First-principles data

- Ga₄In₃PAs₆ [Cm, monoclinic]: r2SCAN (remark: without LO-TO splitting) highest zone-center phonon frequency 344 cm⁻¹
- rutile germanium(IV) oxide [P4₂/mnm, tetragonal], +2% strain along the [110] axis, no transverse cell relaxation: LDA (remark: without LO-TO splitting) highest zone-center phonon frequency 821 cm⁻¹ [measured: unstrained GeO2 (rutile-type, P42/mnm): highest zone-centre phonon 873 cm⁻¹ (300 K, micro-Raman spectroscopy)]
- normal spinel dizinc stannate, fixed Zn₂PbO₄ cell: PBEsol (remark: without LO-TO splitting) highest zone-center phonon frequency 620 cm⁻¹ [measured: unstrained Zn2SnO4 (inverse spinel, Fd-3m): highest zone-centre phonon 667 cm⁻¹ (ceramic, 300 K, Raman spectroscopy)]
- Cs3Li3P2 [R-3m], on the lattice of Cs3Li3As2: LDA (remark: without LO-TO splitting) highest zone-center phonon frequency 512 cm⁻¹
- AlCu₂Ni [F-43m, cubic]: PBEsol (remark: without LO-TO splitting) highest zone-center phonon frequency 315 cm⁻¹
- Cs₃TeO₃F₃ [R3, rhombohedral]: r²SCAN+D4 (remark: without LO-TO splitting) highest zone-center phonon frequency 772 cm⁻¹
- B2ClBr5 [Pm], at 4 GPa: HSE06+D3 (remark: without LO-TO splitting) highest zone-center phonon frequency 926 cm⁻¹
- InGa5AlP7 [R3m], on the lattice of InGa5AlAs7: PET-MAD-S 1.6 (machine-learned potential) (remark: without LO-TO splitting) highest zone-center phonon frequency 411 cm⁻¹
- TiNb₃C₂N₂ [Pmm2, orthorhombic]: PET-OMat-S (machine-learned potential) (remark: without LO-TO splitting) highest zone-center phonon frequency 692 cm⁻¹
- Zn₂HgCdTe₄ [Cm, monoclinic], uniaxial [100] strain of +1%: PBEsol (remark: without LO-TO splitting) highest zone-center phonon frequency 177 cm⁻¹
- Ca₂SrBaP₂O [I4mm, tetragonal]: MACE-MPA-0 (machine-learned potential) (remark: without LO-TO splitting) highest zone-center phonon frequency 378 cm⁻¹
- silicon monophosphide [P-3m1, trigonal], under biaxial strain of -0.5% in the (0001) plane: r²SCAN+D3(BJ) (remark: without LO-TO splitting) highest zone-center phonon frequency 566 cm⁻¹ [measured: unstrained SiP (Cmc21): highest zone-centre phonon 554 cm⁻¹ (polarised Raman)]
- W₂TaB₆ [R-3m, rhombohedral], uniaxial [11-20] strain of -1.5%: HSE06 (remark: without LO-TO splitting) highest zone-center phonon frequency 941 cm⁻¹
- Hf3PtSe8 [P-3m1], +1.6% biaxial strain in the (0001) plane, other dimensions held: HSE06+D3(BJ) (remark: without LO-TO splitting) highest zone-center phonon frequency 245 cm⁻¹
- Ga2STe2 [Imm2], at 2 GPa: r2SCAN (remark: without LO-TO splitting) highest zone-center phonon frequency 379 cm⁻¹
- silver aluminium diselenide [P3m1, trigonal], uniaxial [1-100] strain of -0.75%: PBEsol (remark: without LO-TO splitting) highest zone-center phonon frequency 363 cm⁻¹